Computed values

Task: estimate the a learned potential, quasi-harmonic to first order, on a structure that the potential relaxed and DFT didn't result for Y4Ge3 in I-43d.
Answer: coefficient of linear thermal expansion parallel to c at room temperature (machine learning force field) 9.5 ppm/K

Task: estimate the DFT-r2SCAN result for Zr4RhCu in P4/nbm.
Answer: cell volume per atom 19.2 A^3/atom

Task: estimate the r²SCAN+rVV10 result for LiSr2ReN4 in P21/m.
Answer: cell volume per atom 14.7 A^3/atom

Task: estimate the DFT-PBEsol result for La3BN in Cmcm.
Answer: net magnetic moment μ 0.00 μB/atom

Q: What does DFT-r2SCAN give for La5Ga3 in I4/mcm?
A: The net magnetic moment μ is 0.20 μB/atom.

Task: estimate the r²SCAN, of the electrons alone, at long wavelengths result for boron oxide-II.
Answer: optical birefringence 0.029 and n 1.704
Experimentally, B2O3 (amorphous, vitreous) has a refractive index of 1.463 (287.6 K). Experimentally, B2O3 (hexagonal, P3121) has a size of the birefringence of 0.033.

Q: What does rev-vdW-DF2 give for germanium dichloride in Pnma?
A: The cell volume per atom is 24.9 A^3/atom.

Task: estimate the r²SCAN+rVV10 result for NaBe2As2 in Pnma.
Answer: cell volume per atom 16.6 A^3/atom

Task: estimate the DFT-r2SCAN result for SrZnOSe in P63mc.
Answer: net magnetic moment μ 0.00 μB/atom

Task: estimate the DFT-PBEsol result for tetragonal hafnium dihydride.
Answer: phonon contribution to the resistivity at room temperature along the best-conducting axis 11.76 μΩ cm, electrical resistivity anisotropy ratio (max/min) 1.02, phonon contribution to the electrical resistivity at 77 K (Ziman formula) 2.25 μΩ cm, temperature coefficient of the phonon-limited resistivity at room temperature 0.39 % per K, electron momentum relaxation time at room temperature (Drude model) 25.0 fs and ħω_p (PBEsol) 4.06 eV

Q: What does r²SCAN+rVV10 give for full-Heusler LuNi2Sn?
A: The cell volume per atom is 15.7 A^3/atom.
As measured, it has a volume of 15.97 Å³/atom (diffraction).

Task: estimate the DFT-r2SCAN result for Ce2Rh3Ga in R-3m.
Answer: D_calc 10.10 g/cm³, energy above the convex hull of competing phases -37 meV/atom, cohesive energy (E_coh) 5.40 eV per atom and N(E_F) 0.88 per eV per atom

Task: estimate the DFT-HSE06 result for NaTl2GaF6 in P21.
Answer: theoretical minimum direct band gap 4.81 eV

Q: What does DFT-r2SCAN give for RuCu2AlSi in P4mm?
A: The cell volume per atom is 12.2 A^3/atom.

Q: What does phonons alone in r²SCAN, at 300 K give for La2Al2Br in P63/mmc?
A: The r2SCAN electron mean free path at room temperature is 9.5 nm.

Task: estimate the DFT-r2SCAN result for SnNbS2 in P63/mmc.
Answer: root mean square Fermi velocity 7.52 10⁵ m/s and middle plasma frequency divided by the lowest 2.3

Q: What does r²SCAN with the coupling to phonons give for ZrNiSb in Pnma?
A: The r2SCAN Sommerfeld coefficient is 4.36 mJ/(mol K²).

Task: estimate the r²SCAN+rVV10 result for tin sesquioxide in Pmn21 (remark: without LO-TO splitting).
Answer: highest optical phonon frequency at Γ 750 cm^-1

Q: What does DFT-r2SCAN give for Zr5Rh3S in P63/mcm?
A: The E_f is -0.92 eV per atom.

Task: estimate the DFT-r2SCAN result for ZrAgGe in P4/nmm.
Answer: cell volume per atom 18.4 A^3/atom

Task: estimate the r²SCAN+rVV10 result for GeSO4 in Pnma.
Answer: E_f -1.39 eV per atom

Task: estimate the DFT-r2SCAN result for LuHfO3F in P-1.
Answer: static dielectric constant ε_0 13.5

Task: estimate the r²SCAN+rVV10 result for CaTiN2 in P4/nmm.
Answer: theoretical Kane energy at the minimum direct band gap 2.58 eV

Task: estimate the r²SCAN+rVV10, from the Fermi surface result for Pt2Be3 in I4/mmm.
Answer: ⟨ħω_p⟩ 5.79 eV

Task: estimate the DFT-HSE06 result for downeyite (selenium dioxide).
Answer: theoretical energy band gap 5.07 eV

Task: estimate the DFT-r2SCAN result for K2ZnSnSe4 in I-4.
Answer: energy above the convex hull of competing phases 12 meV/atom

Task: estimate the DFT-r2SCAN result for (NH4)3Ga2(PO4)3 in C2/c.
Answer: cell volume per atom 9.1 A^3/atom

Q: What does r²SCAN, from the optical spectrum give for Sc2TlC in P63/mmc (wavelength: 633, thickness: 10)?
A: The Drude plasma energy ħω_p is 3.81 eV.

Q: What does r²SCAN, of the electrons alone, at long wavelengths give for LiScTe2 in I41/amd?
A: The n is 3.166 and the optical birefringence is 0.091.

Task: estimate the DFT-r2SCAN result for SrCa3Pt in Pm-3m.
Answer: D_calc 3.58 g/cm³, energy above the convex hull of competing phases 38 meV/atom, cohesive energy (E_coh) 3.22 eV per atom and N(E_F) 0.64 per eV per atom

Q: What does the Bethe-Salpeter equation (on r²SCAN's bands, from G0W0's gap) give for potassium metatitanate in Cmcm (gap: G0W0)?
A: The theoretical optical gap (first bright exciton, based on the G₀W₀ band gap) is 4.53 eV.

Q: What does DFT-r2SCAN give for LaGeTaO6 in P312?
A: The static dielectric constant ε_0 is 22.3.